With r2SCAN, we obtain for tetragonal LaAu6Si2 (P4/mmm) (-1.6% (001) biaxial strain) a volume of 18.6 Å³ per atom. Calculations on monoclinic Li5BiO5 (C2/m) with PBEsol yield a volume of 10.6 Å³ per atom. Experiment gives Li5BiO5 (Cm) a volume of 10.52 Å³/atom (diffraction). With PBEsol, we obtain for monoclinic B4N2PAs (Cm) a bulk modulus B of 205 GPa. Calculations on BaCu2Se2 (Pnma) (-1.5% biaxial strain in the (001) plane) with M06-HF yield a calculated band gap Eg of 6.92 eV. Experiment gives unstrained BaCu2Se2 (Pnma) a band gap of 1.63 eV (diffuse reflectance).